Simulation summary

PBEsol run on Sr2AlNbO6 (Fm-3m), +1% biaxial strain in the (110) plane finished: static dielectric constant = 31; vs experimental value: unstrained Sr2AlNbO6 (Fm-3m): static permittivity 18.7 (polycrystal, 90 K, capacitance bridge)
PBEsol run on Ti2PtNiGe2 (R3m), uniaxial strain ∥ [0001]: +1% (remark: doubtful) finished: static dielectric constant = 27
r2SCAN run on CsKIn2O2 (Cm) finished: static dielectric constant = 11
r2SCAN run on ordered Cs0.5K0.5H (R3m), keeping the CsRbH2 lattice finished: static dielectric constant = 9
r2SCAN run on Mg2GeSiAs4 (I-4), on the lattice of Mg2SnSiAs4 finished: static dielectric constant = 12
PBEsol run on Zn2Si2P2SbAs (P1) (remark: doubtful) finished: static dielectric constant = 15
PBEsol run on BeCdGeS4 (I-4) finished: static dielectric constant = 10
PBEsol run on TiO2-II (Pbcn), +1.2% uniaxial strain along [010] finished: static dielectric constant = 67; vs experimental value: unstrained TiO2 (phase not stated): static permittivity 85 (ceramic, 298 K)
PBEsol run on high-pressure δ-vanadium pentoxide, [001], [010] shear strain component = +3% finished: static dielectric constant = 75; vs experimental value: unstrained V2O5 (Pmmn): static permittivity 13.8
r2SCAN+D3(BJ) run on LiLa2AuO2Te2 (P-4m2), +1.5% biaxial strain in the (001) plane, other dimensions held finished: static dielectric constant = 22
r2SCAN run on BaZrN2 (P4/nmm) finished: static dielectric constant = 30
r2SCAN run on Cs2Rb2BeAsP (R3m), +2.25% biaxial strain in the (0001) plane, other dimensions held (remark: doubtful) finished: static dielectric constant = 9
r2SCAN run on ZrSnO4 (C2/c) finished: static dielectric constant = 22
r2SCAN run on Bi2VSbO8 (I-4) finished: static dielectric constant = 49
r2SCAN+D3(BJ)-ATM run on Ca2NI (P63/mmc), +3% biaxial strain in the (10-10) plane, other dimensions held finished: static dielectric constant = 15
r2SCAN run on cadmium fluoride (CdF2) (P42/mnm) finished: static dielectric constant = 7; vs experimental value: CdF2 (Fm-3m): static permittivity 8.33 (300 K, at 0.1-10 MHz)
r2SCAN run on ZnCN2 (I-42d), -1% uniaxial strain along [110] finished: static dielectric constant = 7
r2SCAN run on K3Ag3Sb2 (R-3m) finished: static dielectric constant = 12
PBEsol run on CsRb2AgF4 (Imm2) finished: static dielectric constant = 8
r2SCAN run on K2NaIrH6 (Fm-3m), -1.6% biaxial strain in the (110) plane finished: static dielectric constant = 7
r2SCAN run on Mg2ZnO3 (Immm) finished: static dielectric constant = 13
PBEsol run on TaPtTl (F-43m) (remark: doubtful) finished: static dielectric constant = 28
r2SCAN+D3(BJ) run on Ca2PdO4 (Cmmm) finished: static dielectric constant = 10
PBEsol run on gallium nitride (GaN) (R3m), +1.6% biaxial (0001) strain at constant perpendicular cell length finished: static dielectric constant = 11; vs experimental value: unstrained GaN (hexagonal, P63mc): static permittivity 9 (298 K)